First-principles data

* rhombohedral ordered LiTa0.5Nb0.5O3 (R3, no. 146), -1% isotropic strain within the (0001) plane: PET-OMat-S+D3(BJ) (machine-learned potential) energy relative to the unstrained structure 2.254 meV/atom, direction-averaged in-plane stress σip (positive for tension) -3.197 GPa
* tetragonal intermetallic Fe2CoNi (P4/mmm, no. 123), -0.5% isotropic strain within the (001) plane: DFT-PBE magnetization M 2.0 μB per atom
* rhombohedral aluminium oxide (Al2O3) (R3m, no. 160), under uniaxial strain of +0.8% in the [0001] direction: rigid-ion Morse (force field) atomic volume 9 Å³/atom; vs measured: unstrained Al2O3 (R-3c): volume = 8.47 Å³/atom (300 K, diffraction)
* WN (P63mc), +3% biaxial strain in the (0001) plane: optB88-vdW DOS near EF (about ±0.2 eV) 0.717 states/eV per atom, average Fermi velocity 3.632 10⁵ m/s